DFT results

When hexagonal cobalt monoboride (space group P-6m2, hexagonal) is calculated with PBEsol, the volume is 8.1 Å³ per atom. Experimentally, CoB (Pnma) has a volume of 7.86 Å³/atom (diffraction).

We ran HSE06 on Pt2AgCu3 (space group P4/mmm) and found that its energy of formation is -0.13 eV per atom.

We ran r2SCAN on trigonal MgInMnCl6 (space group P312, trigonal) and found that its density of states within about 0.2 eV of the Fermi level is 0.119 states/eV per atom, its spin polarisation near the Fermi level is -44.16 % and its largest spin moment on one atom is 4.457 μB.

When orthorhombic Li2SOH2 (space group Pmn2_1, orthorhombic) is calculated with MACE-MPA-0 (machine-learned potential), the volume is 11.9 Å³ per atom.

When wurtz-stannite Ag2CdGeS4 is calculated with PBEsol, the onset of strong absorption (10 per μm) is 2.247 eV, the reflectance at 589 nm is 26.22 %, the refractive index at 589 nm is 3.047, the extinction coefficient at 589 nm is 0.378, the refractive index at 193 nm is 2.186 and the extinction coefficient at 193 nm is 1.746.

When Ag2HgSiS2Se2 (space group Fmm2) is calculated with LDA (remark: doubtful: the gap is so narrow that the bands may be crossed or inverted), the calculated smallest direct gap is 0.233 eV.

We ran HISS on tetragonal FeCo2Ni (space group I-4m2, tetragonal) (remark: doubtful: the run may have ended in a false, metastable or unconverged electronic or spin state) and found that its net moment is 1.78 μB per atom.

When monoclinic TiSnPt2S8 (space group C2/m, monoclinic) (+0.8% [001] uniaxial strain) is calculated with r2SCAN (remark: doubtful), the hole mass (harmonic mean over directions) is 0.860 m_e.

When triclinic arsenic sulfoiodide (space group P-1, triclinic) is calculated with MN15, the calculated band gap is 3.34 eV.

When orthorhombic Ag2MnGaSe4 (space group Fmm2, orthorhombic) is calculated with PBEsol, the density of states within about 0.4 eV of the Fermi level is 0.323 states/eV per atom, the spin polarisation near the Fermi level is 75.09 %, the largest spin moment on one atom is 3.823 μB and the energy relative to the I-4 order is 12.30 meV/atom.

We ran TASK on orthorhombic plutonium (space group Fddd, orthorhombic) ((010) biaxial strain, ε = +1.2%) and found that its density of states within about 0.2 eV of the Fermi level is 1.951 states/eV per atom and its mean Fermi velocity is 2.625 10⁵ m/s.

When tetragonal Pt5CuSi (space group P4/mmm, tetragonal) is calculated with PET-OMat-S (machine-learned potential), the shear modulus (Hill average) is 66.46 GPa, the Young's modulus (Hill average) is 180.5 GPa, the elastic constant C11 is 279.4 GPa, the elastic constant C12 is 193.4 GPa, the elastic constant C13 is 174.9 GPa and the elastic constant C33 is 263.4 GPa.

We ran r2SCAN+D4 on PO2 (space group Im-3) and found that its onset of strong absorption (10 per μm) is 4.568 eV, its reflectance at 589 nm is 9.883 %, its refractive index at 589 nm is 1.917, its extinction coefficient at 589 nm is 0.000, its refractive index at 193 nm is 1.429 and its extinction coefficient at 193 nm is 0.595.

When Ca2OsBiO6 (space group R-3) (-3% biaxial strain in the (0001) plane) is calculated with HSE06 (remark: doubtful: two programs disagree under PBEsol), the volume is 13.4 Å³ per atom.

We ran PBEsol+DMFT on SiMnSe4 (space group C2/m) (on the lattice of TiMnSe4) and found that its largest lasting moment of a d shell in the paramagnet is 3.127 μB and its largest instantaneous moment of a d shell is 3.364 μB.

We ran r2SCAN on tetragonal HfPd2In (space group P4/mmm, tetragonal) (+0.75% [100] uniaxial strain) and found that its volume is 18.1 Å³ per atom.

When monoclinic KLaSiSe2S2 (space group P2_1, monoclinic) is calculated with PBEsol, the volume is 27.1 Å³ per atom.

We ran HSE06 on Ti6GaN (space group R-3) and found that its density of states within about 0.2 eV of the Fermi level is 0.471 states/eV per atom.

When tetragonal Cd5OTe4 (space group I-4m2, tetragonal) is calculated with r2SCAN, the elastic constant C13 is 40.02 GPa, the elastic constant C33 is 54.23 GPa, the elastic constant C44 is 13.28 GPa, the Poisson's ratio (Hill average) is 0.375, the longitudinal speed of sound in a polycrystal is 3.316 km/s and the transverse speed of sound in a polycrystal is 1.484 km/s.

We ran HSE06+D3 on C12H12Br2Cl2CuN2 (space group P-1) (-1.5% biaxial strain in the (001) plane) and found that its lattice constant a is 6.093 Å, its lattice constant b is 7.267 Å, its lattice constant c is 9.618 Å, its density is 2.120 g/cm³, its mean distance to the nearest neighbour is 1.292 Å and its shortest distance from H to its first shell of neighbours is 1.083 Å. When C12H12Br2Cl2CuN2 (P-1) is measured, a = 6.095, b = 7.472, c = 9.565 Å (single crystal, 111 K, single-crystal X-ray diffraction, on the paper's own axes).

When orthorhombic ordered Ba0.5Ca0.5Mg2Bi2 (space group Cmme, orthorhombic) is calculated with mBEEF (remark: doubtful: it includes the strain energy of another functional's geometry), the energy of formation is -0.56 eV per atom.

When rhombohedral NaLuSe2 (space group R-3m, rhombohedral) is calculated with HSE06, the calculated smallest direct gap is 3.957 eV.

When rhombohedral Pb2SiC (space group R3m, rhombohedral) (1 GPa) is calculated with r2SCAN+rVV10, the density of states within about 0.2 eV of the Fermi level is 0.286 states/eV per atom.

When trigonal BaFeCoO6 (space group P312, trigonal) (1.5 GPa) is calculated with r2SCAN-L, the largest spin moment on one atom is 2.055 μB.

When rhombohedral MgB2GeO6 (space group R-3, rhombohedral) (8 GPa) is calculated with HSE06, the calculated band gap is 6.86 eV.

We ran EAM (force field) on FeCo3Pt (space group P21/m) and found that its volume is 11.7 Å³ per atom.

We ran WC on tetragonal Ti4FeRh (space group P4/mmm, tetragonal) (-0.5% [110] uniaxial strain) and found that its density of states within about 0.2 eV of the Fermi level is 0.856 states/eV per atom.

We ran PBEsol on UIrSi (space group Pnma) and found that its lattice constant a is 6.614 Å, its lattice constant b is 4.225 Å, its lattice constant c is 7.439 Å, its density is 14.65 g/cm³, its mean distance to the nearest neighbour is 2.589 Å and its shortest distance from U to its first shell of neighbours is 2.811 Å.

When Co2Ni3Pd3 (space group P2/m) (+2% uniaxial strain along [010]) is calculated with EAM (force field), the volume is 12.7 Å³ per atom.

We ran HSE03 on tetragonal Mn13CoIr2 (space group P4/mmm, tetragonal) (remark: doubtful: it relaxed to a cell whose proportions differ from the given one's by over 8%) and found that its calculated band gap is 0.00 eV.

When tetragonal La2AsN (space group P4/mmm, tetragonal) is calculated with r2SCAN, the volume is 24.7 Å³ per atom.

We ran MS2 on trigonal Zr6C (space group P-31m, trigonal) and found that its density of states within about 0.2 eV of the Fermi level is 0.834 states/eV per atom.